DFT results

We ran r2SCAN meta-GGA on NaNCO [No. 160] ((11-20) biaxial strain, ε = -2%) and found that its mean atomic volume is 14 A^3/atom. As measured, unstrained NaNCO (R3m) has a volume of 13.93 Å³/atom (diffraction).
When PtRh [No. 164] is calculated with r2SCAN meta-GGA, the mean atomic volume is 15 A^3/atom.